Computed values

crystal	space group	system	theory	calculated band gap [eV]	expt.
CaAgF3	R-3	-	HSE06	4.20	-
thorium nitride fluoride	R-3m	-	HSE06	3.29	band gap 3.0 eV (approximate experimental value)
Li21Nb3Cu2Te4	P4/nmm	without spin polarization	r2SCAN	0.00	-
Hg3Nb2O2F8	P1	-	r2SCAN+rVV10	1.98	-